Task: estimate the GGA-PBEsol result for Ba3Lu4O9 [R32].
Answer: volume per atom 15.9 Å3/atom
When Ba3Lu4O9 (R3) is measured, the volume is 16.24 Å³/atom (diffraction).

Task: estimate the HSE result for the (110) surface of Y3Sc7 [C2/m] (9.0 Å film).
Answer: near-Fermi-level density of states (DOS, window half-width ≈ 0.2 eV) 1.357 states/eV per atom